DFT results

Sn2Ge3Se5 (#71), (001) plane strained biaxially by -1.5% by r²SCAN -> calculated energy band gap 0.00 eV; vs experiment: Sn0.40Ge0.60Se (Pnma): band gap = 1.05 eV (nanostructure, diffuse reflectance)
TiAs4 (Cmmm) by r2SCAN+D3(BJ) -> calculated energy band gap 0.00 eV